LDA gives TiRhPtZn in I-4m2 (remark: doubtful: it includes the strain energy of another functional's geometry) a formation enthalpy of -0.8 eV/atom.

r2SCAN gives TlSrO$_6$I in P312 a C44 of 36.11 GPa, a Voigt-Reuss-Hill Poisson ratio ν$_{VRH}$ of 0.317, a polycrystalline P-wave velocity of 4.625 km s⁻¹, a polycrystalline transverse sound velocity of 2.395 km s⁻¹ and a Debye temperature Θ$_D$ from the average sound velocity of 321.3 K.

PET-OMat-S (machine-learned potential) predicts that SrFeRhAs2 in C2 has a polycrystalline transverse sound velocity of 2.180 km s⁻¹ and a Debye temperature Θ$_D$ from the average sound velocity of 269.8 K.

PBEsol gives Sr$_6$AsP$_2$At$_3$ in C2/m (uniaxial strain ∥ [100]: +2%) (remark: doubtful) a harmonic average of the effective mass of holes over crystal directions of 0.583 mₑ.

optB88-vdW gives Al$_4$Co$_3$Ni in P4/mmm a D(E) averaged from about 0.2 eV below to about 0.2 eV above E$_F$ of 0.596 states/eV per atom.

PBEsol predicts that KGeVCl$_6$ in C2 (90° spiral magnetic order) has a net spin moment of 0.0 μB/atom.

r2SCAN+D3(BJ) gives C$_4$H$_{10}$N$_2$S$_4$ in P2$_1$/c a D$_{calc}$ of 1.459 g/cm³, a mean nearest-neighbour distance of 1.218 Å, an a of 4.066 Å, a b lattice parameter of 9.323 Å, a c-axis lattice parameter of 12.90 Å and a lattice parameter β (conventional cell) of 93.58 °.

r2SCAN gives Zn6Te5Se in C2/m an average nearest-neighbor distance at the 6-coordinate Zn site of 2.837 Å.

PET-OMat-S (machine-learned potential) gives AgPt$_4$CoRu$_2$ in P4/mmm a G$_{Hill}$ of 87.21 GPa, a Young's modulus E in the Hill approximation of 230.0 GPa, a C11 of 289.4 GPa, a C12 of 187.4 GPa, a C13 of 161.6 GPa and a C33 of 304.9 GPa.

HSE06 gives InKBr$_3$ in R3 a calculated minimum vertical band gap of 2.780 eV and a harmonic average of the effective mass of holes over crystal directions of 1.016 mₑ.

PET-OMat-S (machine-learned potential) predicts that Cu$_2$USi$_2$ in P4/nmm has a V/N of 16 Å³ per atom. When Cu2USi2 (I4/mmm) is measured, the volume is 15.75 Å³/atom (diffraction).

HSE06+D3(BJ) gives MeCN in P2$_1$/c a calculated E$_g$ of 8.5 eV.